DFT results

PBEsol predicts that NbAlF₅ in Immm, orthorhombic (remark: doubtful: a missing or small moment may come from starting with too little spin, or none) has a computed band gap of 0.00 eV. r2SCAN+rVV10 predicts that mercury(II) molybdate in I4₁/a, tetragonal has a mean atomic volume of 12.8 Å3/atom. When HgMoO4 (C2/c) is measured, the volume is 13.58 Å³/atom (diffraction). r2SCAN predicts that Fe₂Rh₅Ni in I4/mmm, tetragonal (remark: doubtful) has an a-axis length of 5.358 Å, a unit cell dimension c of 7.315 Å, a D_calc of 10.83 g/cc and a mean nearest-neighbour (NN) spacing of 2.633 Å. r2SCAN predicts that Co₂Fe₂Ni₃ in Cm, monoclinic has a D_calc of 8.769 g/cc, a mean nearest-neighbour (NN) spacing of 2.452 Å, an a-axis length of 7.805 Å, a cell parameter along the b axis of 3.551 Å, a unit cell dimension c of 5.627 Å and a conventional unit cell angle β of 99.92 °. SG4 gives Ti₄Ru₅Al in P4/mmm, tetragonal (remark: doubtful: it includes the strain energy of another functional's geometry) a heat of formation of -0.75 eV atom⁻¹. BEEF-vdW gives BaMgIn₃ in I4̄m2, tetragonal (+1.5% uniaxial strain along [100], other dimensions held) a density of states N(E) averaged over approximately E_F ± 0.2 eV of 0.355 states/eV per atom, a strain-induced change in total energy of 1.139 meV per atom and a σ (uniaxial, tension positive) of 0.798 GPa. PET-OMat-S (machine-learned potential) predicts that ZrHfN2 in P3m1 has a bulk modulus K of 243 GPa. HSE06 gives Ag₃BiGa₂Se₆ in I4̄, tetragonal a heat of formation of -0.44 eV atom⁻¹. LDA gives Cs₂NaLi₂Br₅ in P1, triclinic (Cm order) (remark: doubtful: it includes the strain energy of another functional's geometry) a ΔE relative to the C2/m configuration of 45.79 meV per atom. rVV10 predicts that Ti₂MoS₂Se₄ in P3m1, trigonal has a mean atomic volume of 21.8 Å3/atom. TM predicts that RhCo₃Ag₃Cu in P4̄m2, tetragonal (-2.25% biaxial strain in the (110) plane) has a computed band gap of 0.00 eV. PBEsol+SOC predicts that MgSn2As2 in R-3m (remark: doubtful: it includes the strain energy of another functional's geometry) has a heat of formation of -0.25 eV atom⁻¹.